Computed values

C2 Si1 Ti1 (P3m1, #156), uniaxial strain ∥ [0001]: -2%
functional: DFT-PBE
average strain perpendicular to the loading direction: 0.504 %

Al1 Ga1 O3 (Pm$\bar{3}$m, #221)
functional: DFT-PBE
lowest optical phonon frequency at Γ (imaginary shown as negative): -291.4 1/cm

O3 Ru1 Ti1 (R3c, #161)
functional: DFT-PBE
CBM effective mass: 1.38 m_e

Hf1 N4 Nb2 W1 (Pmm2, #25), biaxially strained by +1% in the (001) plane
functional: PET-MAD-S 1.6 (machine-learned potential)
ΔE vs. the undeformed cell: 3.565 meV per atom
average in-plane normal stress (+ tensile, − compressive): 5.258 GPa

Si3P4 (P63/m)
functional: hybrid DFT (HSE06)
remark: doubtful: the step to a band edge, which was taken from another method's bands, may not hold here
calculated E$_g$: 0.55 eV

B6 O1 (R$\bar{3}$m, #166), +1.6% uniaxial deformation along [1$\bar{1}$00], cell otherwise fixed
functional: PET-MAD-S 1.6+D3(BJ) (machine-learned potential)
ΔE vs. the undeformed cell: 3.197 meV per atom
uniaxial normal stress (compression negative): 8.609 GPa

O3 Si1 Zn1 (Imm2, #44), initial symmetry: Cm (No. 8)
functional: MACE-MPA-0 (machine-learned potential)
formation enthalpy: -2.20 eV atom⁻¹
observed: O3 Si1 Zn1 (phase not stated): formation enthalpy -1260 kJ/mol, or -2.612 eV/atom (298 K)

C5 Ge1 Si4 (I$\bar{4}$m2, #119)
functional: PET-OMat-S (machine-learned potential)
V/N: 10.8 Å³ per atom

O3 Ru1 Sr1 (Imma, #74), biaxially strained by +0.75% in the (001) plane
functional: DFT-PBE
V/N: 12.5 Å³ per atom
observed: unstrained O3 Ru1 Sr1 (Pnma): volume 12.08 Å³/atom (diffraction)

In2 N5 Sc2 Y1 (Imm2, #44)
functional: SevenNet-0 (machine-learned potential)
bulk modulus K: 174 GPa

CaMg2PBi (P3m1)
functional: DFT-PBEsol
elastic modulus C$_{13}$: 26.41 GPa
elastic modulus C$_{33}$: 77.26 GPa
elastic modulus C$_{44}$: 36.03 GPa

Cd13 Fe1 (C2/m, #12), uniaxial strain ∥ [010]: +3%
functional: DFT-PBEsol
density of electronic states g(E) within roughly 0.4 eV on either side of the Fermi level: 0.397 states/eV per atom
near-E$_F$ spin polarization: -21.20 %
highest spin magnetic moment among all atomic sites: 2.208 μ_B
uniaxial normal stress (compression negative): 0.620 GPa

Be3 Hg1 S3 Se1 (P3m1, #156)
functional: DFT-PBE
V/N: 17.7 Å³ per atom

C7 Si6 Sn1 (R3m, #160)
functional: DFT (r2SCAN)
V/N: 11.1 Å³ per atom

Cl3 P3 Sb2 V2 (Pmm2, #25), at 1 gigapascals
functional: DFT-PBEsol
lattice parameter a: 3.358 angstrom
b lattice parameter: 8.979 angstrom
unit cell dimension c: 6.966 angstrom
ρ: 4.306 g cm⁻³
mean nearest-neighbour distance: 2.369 angstrom
shortest bond length from Sb to its first coordination sphere: 2.636 angstrom

Cd1 Se2 Zn1 (P3m1, #156)
functional: DFT (r2SCAN)
calculated E$_g$: 1.22 eV
observed: Cd1 Se2 Zn1 (alloy, F-43m): band gap 2.1 eV (experimental value quoted from Adachi's 2009 compilation)

Hf1 N2 W1 (P$\bar{6}$m2, #187)
functional: LAK
remark: doubtful: it includes the strain energy of another functional's geometry
formation enthalpy: -0.70 eV atom⁻¹

BaPbTi2O6 (P4/mmm), on the lattice of SrPbTi2O6
functional: DFT (r2SCAN)
mean nearest-neighbour distance: 2.119 angstrom
average nearest-neighbor distance at the 12-coordinate Ba site: 2.790 angstrom

B2 CoFe (Pm-3m)
functional: r2SCAN+rVV10
total magnetic moment per atom: 2.40 μB/atom
observed: saturation moment per atom 2.5 μB (ordered CsCl type, 298 K, atomically ordered, approximate value)

rutile TiO$_2$ (P4$_2$/mnm, #136), uniaxial strain ∥ [001]: +0.75%
functional: WC
V/N: 10.4 Å³ per atom
observed: unstrained TiO2 (P42/mnm): volume 10.41 Å³/atom (diffraction)

S1 Se1 Zn2 (P$\bar{4}$m2, #115), under biaxial strain of +1.5% in the (001) plane, other dimensions fixed
functional: CHGNet 0.3.0+D3(BJ) (machine-learned potential)
lowest optical phonon frequency at Γ (imaginary shown as negative): 83.25 1/cm

MoWTe4, sheet, +0.75% biaxial strain in its plane
functional: DFT (LDA)
remark: without LO-TO splitting
highest phonon wavenumber at q = 0 (without LO–TO splitting): 290 1/cm

Ge1 Si1 Sn2 (Pmm2, #25), biaxially strained by +0.5% in the (001) plane
functional: r2SCAN+D3(BJ)
V/N: 27.7 Å³ per atom

Cd2 Se1 Te2 Zn1 (Imm2, #44)
functional: PET-OMat-S (machine-learned potential)
remark: without LO-TO splitting
highest phonon wavenumber at q = 0 (without LO–TO splitting): 176 1/cm